{"formula": "Ni6Cu2C", "sg": "Fm-3m", "xc": "HSE06", "remark": "without LO-TO splitting", "top zone-centre optical mode [1/cm]": 652}
{"formula": "Ti4MoNi", "sg": "P4/mmm", "xc": "r2SCAN+rVV10", "electronic density of states near the Fermi level (within about 0.4 eV) [states/eV per atom]": 1.320}
{"formula": "Fr2LuAgI6", "sg": "Fm-3m", "xc": "PBEsol", "maximum zone-centre phonon frequency ω_max of the modelled cell [1/cm]": 138.1, "νH": 0.329, "isotropic aggregate VP [km/s]": 2.396, "transverse sound velocity vt of the polycrystalline aggregate [km/s]": 1.209, "Debye temperature ΘD from the average sound velocity [K]": 116.9}
{"formula": "K₃InNb₂O₈", "sg": "#164", "xc": "r2SCAN+D3(BJ)-ATM", "remark": "without LO-TO splitting", "top zone-centre optical mode [1/cm]": 905}
{"formula": "β-tellurium trioxide", "case": "biaxial ε∥ = -0.8%, (101̄0) plane", "xc": "PET-MAD-S 1.6 (machine-learned potential)", "strain energy per atom [meV/atom]": 1.352, "average in-plane normal stress (+ tensile, − compressive) [GPa]": -2.368}
{"formula": "FeCu2Zn4", "sg": "I4/mmm", "xc": "r²SCAN", "average volume per atom [A^3/atom]": 13.9}
{"formula": "MgGdSc₂Pt₂", "sg": "#12", "xc": "PBEsol", "electronic density of states near the Fermi level (within about 0.4 eV) [states/eV per atom]": 0.846, "spin polarization near EF [%]": -11.39, "maximum zone-centre phonon frequency ω_max of the modelled cell [1/cm]": 300.9, "highest spin moment of any atom [μ_B]": 7.053}
{"formula": "bismuth copper oxytelluride (BiCuOTe)", "sg": "#129", "xc": "r²SCAN", "G_Hill [GPa]": 26.68, "isotropic Young's modulus in the Voigt–Reuss–Hill (VRH) scheme [GPa]": 71.62, "elastic constant C11 [GPa]": 137.2, "elastic constant C12 [GPa]": 52.91, "elastic constant C13 [GPa]": 52.63, "elastic constant C33 [GPa]": 98.64}
{"formula": "AlBP₂", "sg": "#160", "case": "ε = +2% along [0001], all other strain components zero", "xc": "r²SCAN", "average nearest-neighbor distance [angstrom]": 2.100, "shortest Al–neighbor distance in the first coordination shell [angstrom]": 2.274, "longest Al bond length in the first coordination shell [angstrom]": 2.413}
{"formula": "SnSi₅", "sg": "#119", "xc": "PET-OMAD-S (machine-learned potential)", "G_Hill [GPa]": 37.81, "isotropic Young's modulus in the Voigt–Reuss–Hill (VRH) scheme [GPa]": 97.38, "elastic constant C11 [GPa]": 136.4, "elastic constant C12 [GPa]": 38.07, "elastic constant C13 [GPa]": 57.00, "elastic constant C33 [GPa]": 111.3}
{"formula": "Ga₂Te₂Se", "sg": "#109", "xc": "PET-OMat-S (machine-learned potential)", "ΔHf [eV/atom]": -0.38}
{"formula": "Y₃InSc₄Te₄", "sg": "#107", "xc": "TM", "ΔHf [eV/atom]": -0.81}
{"formula": "V₂MoCo₉", "sg": "#164", "xc": "PBEsol", "calculated band gap Eg [eV]": 0.00}
{"formula": "Ni₄AlGe₃", "sg": "#229", "xc": "r²SCAN", "average volume per atom [A^3/atom]": 12.2}
{"formula": "LaZnAl", "sg": "C2/m", "xc": "r²SCAN", "resistivity ρ at 300 K [μΩ-cm]": 68.2}
{"formula": "Hf₂ZrC₃", "sg": "#139", "xc": "PET-OMAD-S (machine-learned potential)", "average volume per atom [A^3/atom]": 12.4}
{"formula": "YScInN₃", "sg": "#107", "case": "biaxial ε∥ = +1.6%, (001) plane", "xc": "HSE06", "calculated band gap Eg [eV]": 1.77}
{"formula": "YAgSeS", "sg": "#156", "case": "biaxial ε∥ = +1%, (0001) plane", "xc": "r2SCANh", "calculated Eg (direct) [eV]": 2.762}
{"formula": "hcp cadmium", "case": "-2.25% axial strain in the [112̄0] direction", "xc": "HSE06", "lowest optical-branch frequency at the BZ center (negative for an imaginary mode) [1/cm]": 37.71}
{"formula": "LaZrPO₆", "sg": "#149", "xc": "PBEsol", "elastic constant C13 [GPa]": 99.30, "elastic constant C33 [GPa]": 188.0, "elastic constant C44 [GPa]": 57.76, "νH": 0.331, "isotropic aggregate VP [km/s]": 6.764, "transverse sound velocity vt of the polycrystalline aggregate [km/s]": 3.397}
{"formula": "MgTe", "sg": "F-43m", "case": "+2.4% biaxial strain in the (001) plane", "experimental value": "unstrained MgTe (F-43m): band gap = 3.67 eV (2 K)", "xc": "DD-RSH-CAM", "calculated band gap Eg [eV]": 3.43}
{"formula": "Sb₂AsBi₉", "sg": "#1", "xc": "LDA", "average volume per atom [A^3/atom]": 32.2}
{"formula": "SrPbNb₂O₈", "sg": "#12", "xc": "HSE12s", "bulk elastic modulus [GPa]": 50}
{"formula": "InAsO₃", "sg": "#160", "xc": "PBEsol", "lowest optical-branch frequency at the BZ center (negative for an imaginary mode) [1/cm]": 117.9, "one-third of the trace of the high-frequency dielectric tensor": 3.838, "directionally averaged long-wavelength refractive index": 1.959, "optical birefringence (extraordinary minus ordinary)": -0.060}